First-principles data

* GaBN$_{2}$ (space group P$\bar{4}$m2), uniaxial strain ε = +1% along [110]: DFT-LDA (remark: doubtful: the result may have an error that comes from the set-up or the analysis) m$_{e}$* 0.46 m_0
* Mg$_{4}$Zn$_{3}$CdSe$_{8}$ (magnesium zinc cadmium selenide) (space group C2): hybrid DFT (HSE06) m$_{e}$* 0.17 m_0
* A-type Y$_{2}$O$_{3}$, uniaxial strain ε = -1.2% along [1$\bar{1}$00]: hybrid DFT (HSE06) m$_{e}$* 0.76 m_0
* TlRbK2Cl4 (space group P2/m): AM05 m$_{e}$* 0.69 m_0
* BaMgF$_{4}$ (barium magnesium fluoride) (space group Cmcm): DFT-LDA m$_{e}$* 0.49 m_0
* BaPbScNbO$_{6}$ (space group R3): hybrid DFT (HSE06) (remark: doubtful) m$_{e}$* 0.79 m_0
* LuGaB$_{2}$O$_{6}$ (space group R$\bar{3}$): AM05 m$_{e}$* 0.62 m_0
* Ga$_{3}$AlPAs$_{3}$ (space group P3m1), (10$\bar{1}$0) in-plane biaxial strain of +2%: DFT (r2SCAN) m$_{e}$* 0.08 m_0
* SrGa$_{2}$AsPO$_{7}$ (space group R3): DFT (r2SCAN) m$_{e}$* 2.15 m_0
* WSe$_{2}$ (tungsten selenide) (space group P$\bar{6}$m2), +5.4% shear, axes [11$\bar{2}$0] and [1$\bar{1}$00]: mTASK (remark: doubtful) m$_{e}$* 0.47 m_0
* Bi2S3 (space group P31c), -0.8% biaxial strain in the (0001) plane: DFT (PBEsol) m$_{e}$* 0.21 m_0; vs measured: Bi2S3 (Pnma): electron mass = 0.76 m_e (polycrystal, 3.4e+19 carriers per cm³, 295 K)
* ZnNiO$_{2}$ (zinc nickel oxide) (space group Pmmm): DFT (r2SCAN) m$_{e}$* 0.26 m_0
* TiSn3S7Se (space group R3m), +2% uniaxial strain along [0001], other dimensions held: DFT (r2SCAN) m$_{e}$* 0.58 m_0
* C4H4N8O2 (space group P21/c), -2.4% uniaxial strain along [001]: HISS m$_{e}$* 4.21 m_0
* dry ice (CO$_{2}$), pressure: 2 GPa: rVV10 m$_{e}$* 0.73 m_0
* MgLi2SiTe4 (space group I-42m): DFT (r2SCAN) m$_{e}$* 0.39 m_0